Computed values

CrAgSe2 (#160), biaxial ε∥ = -1.5%, (11-20) plane by DFT-PBE => calculated band gap Eg 0.24 eV; vs experiment: unstrained CrAgSe2 (ordered layered phase, R3m): band gap = 0.5 eV (single crystal, optical conductivity from reflectivity)
ordered Si0.5Sn0.5 (#186), biaxial ε∥ = +1%, (0001) plane by DFT-PBE => calculated band gap Eg 0.00 eV